DFT results

Q: What does r²SCAN give for SrPbCuO3 [Imm2] (at 10 GPa)?
A: The density of states within about 0.2 eV of the Fermi level is 0.119 states/eV per atom.

Task: estimate the PBE+SOC result for hcp Ag [P63/mmc].
Answer: density of states within about 0.2 eV of the Fermi level 0.283 states/eV per atom and mean Fermi velocity 13.41 10⁵ m/s

Task: estimate the GGA-PBEsol result for orthorhombic Pt2AgZn [Pmmm].
Answer: density of states within about 0.2 eV of the Fermi level 0.345 states/eV per atom, mean Fermi velocity 7.970 10⁵ m/s, shear modulus (Hill average) 49.01 GPa, Young's modulus (Hill average) 135.7 GPa, Poisson's ratio (Hill average) 0.384 and longitudinal speed of sound in a polycrystal 4.072 km/s

Q: What does GGA-PBEsol give for orthorhombic Ta2Nb3C2N3 [Amm2] ((001) in-plane biaxial strain of +3.6%)?
A: The volume is 11.4 Å³ per atom.

Q: What does GGA-PBE give for B2 CoFe [Pm-3m]?
A: The lattice constant a is 2.845 Å, the density is 8.279 g/cm³ and the mean distance to the nearest neighbour is 2.464 Å.
Measurements on it find a = 2.857 Å (CsCl type) and a density of 8.2 g/cm³ (wairauite).

Q: What does GGA-PBE give for tetragonal Ti2Co3Al3 [P-4m2] ((001) in-plane biaxial strain of +1.5%)?
A: The strain normal to the (001) plane is -1.827 %.

Q: What does PBE+D3(BJ) give for trigonal ordered In0.25Ga0.75Se [P3m1] ((0001) in-plane biaxial strain of -0.5%)?
A: The strain normal to the (0001) plane is 0.313 %.

Q: What does r2SCAN+D3(BJ) give for ZrSnS3Se [P3m1] (+0.75% biaxial strain in the (0001) plane)?
A: The hole mass (harmonic mean over directions) is 0.351 m_e, the energy relative to the unstrained cell is 1.226 meV/atom and the mean in-plane stress, positive in tension is 1.143 GPa.

Q: What does PET-MAD-S 1.6 (machine-learned potential) give for 1T-rhodium ditelluride ((0001) in-plane biaxial strain of +1.2%)?
A: The energy relative to the unstrained cell is 1.305 meV/atom and the mean in-plane stress, positive in tension is 0.610 GPa.

Task: estimate the r²SCAN result for orthorhombic LiCo5O8 [Pmna].
Answer: net magnetic moment 0.00 μB per atom

Q: What does MACE-MPA-0 (machine-learned potential) give for rhombohedral Zn2AsBr [R-3m]?
A: The volume is 21.1 Å³ per atom.

Task: estimate the LDA result for rhombohedral ordered Ge0.1Sn0.9 [R3m].
Answer: density of states within about 0.2 eV of the Fermi level 0.082 states/eV per atom

Q: What does GGA-PBEsol give for trigonal InBSb2 [P3m1] ((11-20) in-plane biaxial strain of +0.8%)?
A: The lattice constant a is 4.062 Å, the lattice constant c is 7.199 Å, the density is 6.011 g/cm³, the mean distance to the nearest neighbour is 2.433 Å, the shortest distance from In to its first shell of neighbours is 2.731 Å and the longest distance from In to its first shell of neighbours is 2.818 Å.

Q: What does LDA give for monoclinic Mg2Cd2ZnHgTe6 [C2] ((100) in-plane biaxial strain of -0.5%)?
A: The mean electron effective mass is 0.08 electron masses.

Task: estimate the PBE0@PBE result for orthorhombic ordered W0.5Mo0.5O3 [Imma] ((100) in-plane biaxial strain of -0.5%).
Answer: calculated band gap 2.39 eV

Q: What does GGA-PBE give for δ-molybdenum mononitride [P63mc] ((0001) in-plane biaxial strain of +1.2%)?
A: The lattice constant a is 5.822 Å, the lattice constant c is 5.621 Å, the density is 8.851 g/cm³, the mean distance to the nearest neighbour is 2.154 Å, the shortest distance from Mo to its first shell of neighbours is 2.140 Å and the longest distance from Mo to its first shell of neighbours is 2.236 Å.
Experiment gives unstrained MoN (hexagonal) a density of 9.18 g/cm³ (theoretical (full) density). Experiment gives unstrained MoN (hexagonal, N superlattice, P63mc) a = 5.725, c = 5.608 Å.

Q: What does PBEsol+U give for CuInSe2 [P63/mmc] (remark: without LO-TO splitting)?
A: The highest zone-center phonon frequency is 318 cm⁻¹.
Experiment gives CuInSe2 (I-42d) a highest zone-centre phonon of 212 cm⁻¹ (unpolarised far-infrared reflectivity).

Task: estimate the SevenNet-0 (machine-learned potential) result for KLaZr2O6 [P4/mmm].
Answer: elastic constant C44 63.11 GPa, Poisson's ratio (Hill average) 0.290, longitudinal speed of sound in a polycrystal 7.120 km/s, transverse speed of sound in a polycrystal 3.873 km/s and elastic Debye temperature 526.4 K

Q: What does GGA-PBE give for 3R-copper(I) aluminate ((0001) in-plane biaxial strain of -1.2%)?
A: The strain normal to the (0001) plane is 0.370 %.

Q: What does GGA-PBE give for Ga2AlB3N6 [P3m1]?
A: The lattice constant a is 2.886 Å, the lattice constant c is 14.37 Å, the density is 4.533 g/cm³ and the mean distance to the nearest neighbour is 1.686 Å.

Task: estimate the HSE result for monoclinic ScTaO4 (scandium orthotantalate) [P21] (in the unit cell of YTaO4).
Answer: calculated band gap 4.80 eV

Task: estimate the BLYP result for pyrite-type osmium diselenide.
Answer: volume 19.8 Å³ per atom
In the lab, it shows a volume of 17.52 Å³/atom (diffraction).

Q: What does GGA-PBE give for rock-salt CaS [Fm-3m] (+1% uniaxial strain along [001])?
A: The energy relative to the unstrained cell is 0.738 meV/atom and the uniaxial stress, positive in tension is 1.087 GPa.

Task: estimate the SevenNet-l3i5 (machine-learned potential) result for AgAlO2 [R-3m].
Answer: formation energy -1.87 eV per atom

Task: estimate the r²SCAN result for cubic perovskite potassium trifluorozincate [Pm-3m] (-1.6% uniaxial strain parallel to [001]).
Answer: calculated band gap 4.59 eV

Task: estimate the GW (G₀W₀@PBEsol) result for BN [Fmm2] (-3% uniaxial strain along [001], other dimensions held).
Answer: calculated band gap 5.22 eV
Measurements on unstrained BN (hexagonal, P63/mmc) find a band gap of 5.8 eV (298 K).

Task: estimate the MACE-MPA-0 (machine-learned potential) result for orthorhombic HfTa2NbO8 [Imm2].
Answer: bulk modulus 235 GPa

Task: estimate the GGA-PBEsol result for trigonal GaAlAsSb [P3m1].
Answer: lowest optical phonon at the zone centre (negative if imaginary) 48.16 cm⁻¹

Q: What does optB88-vdW give for orthorhombic ZrNbCrN3 [Imm2] (in the unit cell of TaNbCrN3)?
A: The density of states within about 0.2 eV of the Fermi level is 0.465 states/eV per atom, the spin polarisation near the Fermi level is 12.54 % and the largest spin moment on one atom is 2.194 μB.

Q: What does PET-OMat-S (machine-learned potential) give for trigonal ordered W0.5Mo0.5N [P3m1] (P3m1 configuration, 12% heteroatomic pairs)?
A: The volume is 10.2 Å³ per atom.

Q: What does PET-OMAD-S (machine-learned potential) give for orthorhombic HfSi (hafnium monosilicide) [Cmmm]?
A: The volume is 17.2 Å³ per atom.
As measured, HfSi (Pnma) has a volume of 16.97 Å³/atom (diffraction).

Q: What does LDA give for hexagonal AgSi3 [P63/mmc] (remark: doubtful: it includes the strain energy of another functional's geometry)?
A: The formation energy is 0.48 eV per atom.